1. MgSnSeTe in P4/mmm, #123, -1.5% uniaxial strain along [110]: DFT-PBE a 4.201 Å, cell length c 6.116 Å, crystallographic density Dx 5.378 g/cc, average nearest-neighbor distance 2.943 Å, smallest first-neighbour distance of magnesium 2.943 Å, longest Mg bond length in the first coordination shell 3.058 Å
2. Ta2Ru2Ni3Si8 in R3m, #160, +1.5% biaxial strain in the (0001) plane: DFT-PBEsol a 3.935 Å, cell length c 49.62 Å, crystallographic density Dx 7.224 g/cc, average nearest-neighbor distance 2.398 Å, smallest first-neighbour distance of silicon 2.329 Å, longest Si bond length in the first coordination shell 2.941 Å
3. Ni2InBi in Pmn21: DFT-PBE a 4.078 Å, b-axis lattice constant 6.553 Å, cell length c 5.356 Å, crystallographic density Dx 10.24 g/cc, average nearest-neighbor distance 2.638 Å, smallest first-neighbour distance of indium 2.670 Å
4. fluorite cerium dioxide: DFT-PBEsol a 5.398 Å, crystallographic density Dx 7.269 g/cc, average nearest-neighbor distance 2.337 Å; vs experiment: a = 5.41 Å (fluorite, X-ray diffraction), density = 7.28 g/cm³ (cubic, theoretical density)
5. Pb2BiNbO6 in Pmm2, #25, at 6 GPa: r²SCAN+rVV10 a 3.934 Å, b-axis lattice constant 7.851 Å, cell length c 4.922 Å, crystallographic density Dx 8.873 g/cc, average nearest-neighbor distance 2.065 Å, smallest first-neighbour distance of lead 2.312 Å
6. WAl5 in P6322, #182: DFT-r2SCAN a 4.865 Å, cell length c 8.825 Å, crystallographic density Dx 5.852 g/cc, average nearest-neighbor distance 2.736 Å, smallest first-neighbour distance of aluminum 2.733 Å, longest Al bond length in the first coordination shell 2.839 Å; vs experiment: WAl5 (δ, hexagonal MoAl5-type): density = 5.71 g/cm³ (X-ray)
7. Sc4InN5 in R-3m, #166, +0.75% biaxial strain in the (0001) plane: DFT-PBEsol a 3.222 Å, cell length c 38.70 Å, crystallographic density Dx 5.221 g/cc, average nearest-neighbor distance 2.253 Å, smallest first-neighbour distance of nitrogen 2.232 Å, longest N bond length in the first coordination shell 2.310 Å
8. copper, at 1.5 GPa: DFT-PBEsol a 3.556 Å, crystallographic density Dx 9.389 g/cc, average nearest-neighbor distance 2.514 Å, smallest first-neighbour distance of copper 2.514 Å, longest Cu bond length in the first coordination shell 2.514 Å, volume change -0.871 %; vs experiment: Cu (Fm-3m) at ambient pressure: density = 8.92 g/cm³ (annealed); Cu (fcc, Fm-3m) at ambient pressure: a = 3.615 Å
9. δ-tungsten mononitride: DFT-PBE a 2.864 Å, cell length c 2.904 Å, crystallographic density Dx 15.92 g/cc, average nearest-neighbor distance 2.201 Å; vs experiment: a = 2.893, c = 2.826 Å (hexagonal, WC type (Bh), possibly oxygen-containing), density = 15940 kg/m³ (hexagonal)
10. ZrPtS4 in P2/m, #10: PBE+D3(BJ) a 5.625 Å, b-axis lattice constant 3.609 Å, cell length c 5.825 Å, crystallographic density Dx 5.829 g/cc, average nearest-neighbor distance 2.449 Å, ∠(a, c) of the conventional cell 92.92 degrees
11. tetragonal bismuth ferrite, +1% biaxial strain in the (001) plane: rev-vdW-DF2 a 3.752 Å, cell length c 4.686 Å, crystallographic density Dx 7.875 g/cc, average nearest-neighbor distance 1.998 Å, smallest first-neighbour distance of iron 1.850 Å, longest Fe bond length in the first coordination shell 1.979 Å; vs experiment: unstrained BiFeO3 (perovskite, R3c): density = 8.331 g/cm³ (from unit-cell volume)
12. LiTl2Bi3Se6 in C2/m, #12, -0.75% biaxial strain in the (010) plane: DFT-PBE a 14.62 Å, b-axis lattice constant 4.287 Å, cell length c 12.28 Å, crystallographic density Dx 7.346 g/cc, average nearest-neighbor distance 2.973 Å, smallest first-neighbour distance of thallium 3.189 Å
13. rhombohedral chromium tribromide, -0.5% uniaxial strain along [1-100]: rev-vdW-DF2 a 6.300 Å, cell length c 18.23 Å, crystallographic density Dx 4.622 g/cc, average nearest-neighbor distance 2.501 Å, smallest first-neighbour distance of bromine 2.501 Å, longest Br bond length in the first coordination shell 2.505 Å; vs experiment: unstrained CrBr3 (R-3): density = 4.75 g/cm³ (X-ray); unstrained CrBr3 (rhombohedral BiI3-type, R-3): a = 6.302 Å
14. Ca2TiVO6 in P4/mmm, #123, at 1.5 GPa: DFT-PBEsol a 3.787 Å, cell length c 7.594 Å, crystallographic density Dx 4.193 g/cc, average nearest-neighbor distance 2.043 Å, smallest first-neighbour distance of titanium 1.893 Å, longest Ti bond length in the first coordination shell 1.927 Å
15. AgCuSnSe3 in Cm: DFT-PBEsol a 13.60 Å, b-axis lattice constant 4.146 Å, cell length c 5.825 Å, crystallographic density Dx 5.883 g/cc, average nearest-neighbor distance 2.448 Å, ∠(a, c) of the conventional cell 115.1 degrees
16. CuZn3Sn2 in Pmm2, #25, +1% biaxial strain in the (100) plane: DFT-PBEsol a 2.886 Å, b-axis lattice constant 6.318 Å, cell length c 6.219 Å, crystallographic density Dx 7.280 g/cc, average nearest-neighbor distance 2.590 Å, smallest first-neighbour distance of copper 2.439 Å
17. Fe2Co3Ag3 in P4mm, #99, -0.75% uniaxial strain along [001]: DFT-PBEsol a 3.835 Å, cell length c 7.157 Å, crystallographic density Dx 9.656 g/cc, average nearest-neighbor distance 2.506 Å, smallest first-neighbour distance of cobalt 2.386 Å, longest Co bond length in the first coordination shell 2.720 Å
18. SnSeS in P1, -0.5% biaxial strain in the (001) plane: PBE+D3(BJ) a 6.467 Å, b-axis lattice constant 6.468 Å, cell length c 7.017 Å, crystallographic density Dx 5.305 g/cc, average nearest-neighbor distance 2.622 Å, smallest first-neighbour distance of selenium 2.695 Å
19. GeSb2Te4, sheet: DFT-PBEsol a 4.192 Å, average nearest-neighbor distance 2.951 Å, thickness d from the bottommost to the topmost atom 10.94 Å, smallest first-neighbour distance of germanium 2.799 Å, longest Ge bond length in the first coordination shell 2.799 Å
20. SnSi11 in C222, #21, +0.75% biaxial strain in the (001) plane: DFT-r2SCAN a 2.737 Å, b-axis lattice constant 6.909 Å, cell length c 20.90 Å, crystallographic density Dx 3.594 g/cc, average nearest-neighbor distance 2.501 Å, smallest first-neighbour distance of tin 2.737 Å
21. B2 AuZn in Pm-3m: DFT-PBEsol a 3.124 Å, crystallographic density Dx 14.29 g/cc, average nearest-neighbor distance 2.706 Å; vs experiment: a = 3.152 Å (CsCl type (B2))
22. Ba2Fe2OS2F2 in I4/mmm, #139, -1.2% uniaxial strain along [001]: DFT-PBEsol a 4.056 Å, cell length c 18.87 Å, crystallographic density Dx 5.397 g/cc, average nearest-neighbor distance 2.401 Å, smallest first-neighbour distance of sulfur 2.573 Å, longest S bond length in the first coordination shell 2.573 Å; vs experiment: unstrained Ba2Fe2OS2F2 (I4/mmm): a = 4.124, c = 19.088 Å
23. Dy2La5Ni2Bi in P4/mbm, #127: DFT-PBE a 12.31 Å, cell length c 3.983 Å
24. PdPb2 in I4/mcm, #140: DFT-PBEsol a 6.877 Å, cell length c 5.815 Å, crystallographic density Dx 12.58 g/cc, average nearest-neighbor distance 2.941 Å, smallest first-neighbour distance of lead 2.957 Å, longest Pb bond length in the first coordination shell 3.669 Å; vs experiment: a = 6.849, c = 5.833 Å (CuAl2 type, X-ray diffraction)